zinc-blende cadmium sulfide in #216 was studied in PET-MAD-S 1.6 (machine-learned potential), where its ΔEf equals -0.8 eV per atom. Experiment gives CdS (F-43m) a formation enthalpy of -147.6 kJ/mol (powder, 298 K, oxide melt drop solution calorimetry).
Within LDA, TiSnS4 in #10 (remark: doubtful: it includes the strain energy of another functional's geometry) is found to have a ΔEf of -0.9 eV per atom.
The (100) surface of Si5C3Ge2 in C2 (11.4 Å film) was studied in GGA-PBE (remark: doubtful: the cells may differ in a second way, such as a distortion that only some of them made, so their differences needn't come from the stated change), where its calculated minimum direct band gap equals 0.460 eV.
Within GGA-PBE, Bi_{Sb} (site 4 of 4) in ordered Ba0.5Ca0.5Sb2 in #6 (1 out of 16) is found to have an energy of substitution of 0.1 eV.